DFT results

Within r2SCAN-L, tetragonal MgPt (P4/mmm, No. 123) is found to have a volume of 15.7 Å³ per atom.

NaCl-type ScSe was studied in r2SCAN, where its volume equals 20.4 Å³ per atom. As measured, it has a volume of 20.09 Å³/atom (diffraction).